DFT results

At the PET-OMat-S (machine-learned potential) level, VCuCl<sub>2</sub>F [P2/m, #10] (remark: not the ground state) shows a softest optical mode frequency at q = 0 (negative if unstable) of 36.85 cm-1.
At the DFT (PBEsol) level, matlockite-type BaFI [P4/nmm, #129] (-1.5% axial strain in the [110] direction) (remark: doubtful: it relaxed to a cell whose proportions differ from the given one's by over 8%) shows a harmonic mean of the directional hole effective masses of 0.842 m_e, an E<sub>strained</sub> − E<sub>unstrained</sub> of 1.007 meV per atom and a uniaxial stress (+ tensile, − compressive) of -0.739 GPa.
According to PBE+D3(BJ), Sc2S2Se [P-3m1] (remark: doubtful) has a harmonic mean of the directional hole effective masses of 1.169 m_e.
According to DFT (PBEsol), Ba3WSe6 [Fm-3m] (remark: doubtful) has a density of electronic states g(E) within roughly 0.2 eV on either side of the Fermi level of 0.453 states/eV per atom.
At the PBE+U level, CaSb2Co2O7 [C2] shows a lattice parameter a of 9.507 Å, a lattice parameter b of 5.336 Å, a c-axis lattice parameter of 8.332 Å and a β angle of the conventional unit cell of 111.8 degrees.
According to PW91, In<sub>4</sub>GaAlAs<sub>6</sub> [P3m1, #156] ((0001) in-plane biaxial strain of +2.4%) (remark: doubtful: the gap is so narrow that the bands may be crossed or inverted) has a calculated minimum direct band gap of 0.126 eV.
According to DFT (PBEsol), NbPSe [Immm] (+2% uniaxial strain along [010]) has a lattice parameter a of 3.409 Å, a lattice parameter b of 4.902 Å, a c-axis lattice parameter of 12.34 Å, a crystallographic density D<sub>x</sub> of 6.537 g cm⁻³, an average nearest-neighbor distance of 2.540 Å and a shortest P–neighbor distance in the first coordination shell of 2.333 Å. Experimentally, NbPSe (Immm) has a = 3.462, b = 4.821, c = 12.33 Å (diffraction, on the paper's own axes).
According to DFT (PBE), BaPbSn<sub>2</sub>O<sub>6</sub> [Amm2, #38] has a softest optical mode frequency at q = 0 (negative if unstable) of -34.65 cm-1, a mean clamped-ion dielectric constant of 5.456 and a polarization-averaged long-wavelength refractive index of 2.336.
According to rev-vdW-DF2, NbPtS<sub>2</sub>Se<sub>2</sub> [P3m1, #156] has a formation energy per atom of -0.69 eV/atom.
At the DFT (PBE) level, ScHf<sub>3</sub>Al<sub>12</sub> [P4mm, #99] shows an average volume per atom of 17.3 Å^3/atom.
At the DFT (PBE) level, Ni<sub>4</sub>PbP<sub>10</sub> [R3m, #160] shows a formation energy per atom of -0.14 eV/atom.
According to SevenNet-0 (machine-learned potential), WHfSi<sub>2</sub> [Pmc2<sub>1</sub>, #26] has a softest optical mode frequency at q = 0 (negative if unstable) of 75.45 cm-1.
At the PET-OMAD-S (machine-learned potential) level, Cd<sub>2</sub>SbCl [R-3m, #166] shows an average volume per atom of 25.6 Å^3/atom.
According to DFT (PBE), CoV<sub>2</sub>C<sub>2</sub> [Pnnm, #58] has a net magnetization of 0.00 μB/atom.
According to DFT (PBEsol), calcite-type indium borate has an electron effective mass m* of 0.43 m_e.
According to r²SCAN+D3(BJ), Li<sub>2</sub>Be<sub>2</sub>CTe [P4mm, #99] (under 15 GPa) has a calculated band gap E<sub>g</sub> of 0.00 eV.
At the DFT (PBEsol) level, manganese telluride [Fm-3m, #225] (remark: not the ground state) shows a net magnetization of 2.15 μB/atom.
At the r²SCAN+D3(BJ) level, Sr<sub>2</sub>CuO<sub>2</sub>Br<sub>2</sub> [I4/mmm, #139] (+1.5% axial strain in the [001] direction) shows a lattice parameter a of 3.966 Å, a c-axis lattice parameter of 17.52 Å, a crystallographic density D<sub>x</sub> of 5.191 g cm⁻³, an average nearest-neighbor distance of 2.477 Å, a shortest Br–neighbor distance in the first coordination shell of 3.094 Å and a longest Br bond length in the first coordination shell of 3.140 Å. Experiment gives unstrained Sr2CuO2Br2 (I4/mmm) a = 3.991, c = 17.136 Å (diffraction).
At the PET-OMat-S (machine-learned potential) level, CuAlCr4S8 [F-43m] shows an average volume per atom of 17.6 Å^3/atom.
At the DFT (PBE) level, Nb3V3Ru2 [R3m] shows a lattice parameter a of 4.409 Å, a c-axis lattice parameter of 21.64 Å, a crystallographic density D<sub>x</sub> of 8.666 g cm⁻³ and an average nearest-neighbor distance of 2.655 Å.
According to PBE+D3(BJ), In<sub>2</sub>Ga<sub>2</sub>SSe<sub>3</sub> [P3m1, #156] has a single-crystal elastic constant C13 of 11.89 GPa, a single-crystal elastic constant C33 of 35.34 GPa and a single-crystal elastic constant C44 of 10.30 GPa.
At the DFT (PBEsol) level, SiO2 [C2/c] (+0.8% uniaxial strain along [001]) shows a lattice parameter a of 8.864 Å, a lattice parameter b of 4.968 Å, a c-axis lattice parameter of 8.954 Å, a crystallographic density D<sub>x</sub> of 2.183 g cm⁻³, an average nearest-neighbor distance of 1.616 Å and a shortest Si–neighbor distance in the first coordination shell of 1.611 Å. As measured, unstrained SiO2 (phase not stated) has a density of 2.65 g/cm³ (crystalline).
According to DFT (PBEsol), Al2O3 [R3m] (at 7.5 GPa) has a calculated band gap E<sub>g</sub> of 4.33 eV. Experiment gives Al2O3 (R-3c) at ambient pressure a band gap of 8.8 eV.
According to DFT-LDA, wurtzite BP [P63mc] (at 5 GPa) has an average volume per atom of 11.0 Å^3/atom. When BP (F-43m) at ambient pressure is measured, the volume is 11.68 Å³/atom (diffraction).